{"compound": "BeHgS₂", "space_group": "R3m", "system": "[0001] axis strained by +3.6%, remaining dimensions unchanged", "method": "PBE", "hole mass (harmonic mean over directions) [m_e]": 0.317}
{"compound": "zincite (zinc(II) oxide)", "system": "biaxial ε∥ = -1.5%, (0001) plane", "expt.": "unstrained ZnO (wurtzite, P63mc): hole mass 0.59 m_e", "method": "LDA", "hole mass (harmonic mean over directions) [m_e]": 0.458, "energy relative to the unstrained cell [meV/atom]": 3.940, "mean in-plane stress, positive in tension [GPa]": -3.624}
{"compound": "MgHgS2", "space_group": "P-4m2", "system": "+1% biaxial strain in the (001) plane", "method": "PBE+D3", "hole mass (harmonic mean over directions) [m_e]": 0.380, "energy relative to the unstrained cell [meV/atom]": 0.539, "mean in-plane stress, positive in tension [GPa]": 0.347}
{"compound": "MgGeN₂ (magnesium germanium nitride)", "space_group": "I4̄2d", "method": "LDA", "hole mass (harmonic mean over directions) [m_e]": 0.568, "shear modulus (Hill average) [GPa]": 82.71, "Young's modulus (Hill average) [GPa]": 212.7, "elastic constant C11 [GPa]": 255.7, "elastic constant C12 [GPa]": 109.1}
{"compound": "zinc-blende aluminum antimonide", "expt.": "hole mass 0.4 m_e (zincblende, 300 K)", "method": "optB88-vdW", "hole mass (harmonic mean over directions) [m_e]": 0.164}
{"compound": "InI (indium(I) iodide)", "space_group": "Cmcm", "system": "at a pressure of 1 GPa", "method": "GLLB-SC", "hole mass (harmonic mean over directions) [m_e]": 0.173}
{"compound": "Li₂O (lithia)", "space_group": "Fm3̄m", "method": "PBEsol+SOC", "hole mass (harmonic mean over directions) [m_e]": 1.261}
{"compound": "alpha-cristobalite silicon dioxide", "space_group": "P4₁2₁2", "expt.": "shear modulus 39.1 GPa (Hill average of Brillouin-scattering elastic constants), Young's modulus 65.2 GPa (Hill average of Brillouin-scattering elastic constants), C11 59.4 GPa (Brillouin scattering), C12 3.8 GPa (single crystal, Brillouin scattering)", "method": "PBEsol", "hole mass (harmonic mean over directions) [m_e]": 1.773, "shear modulus (Hill average) [GPa]": 39.76, "Young's modulus (Hill average) [GPa]": 61.27, "elastic constant C11 [GPa]": 52.31, "elastic constant C12 [GPa]": 2.99}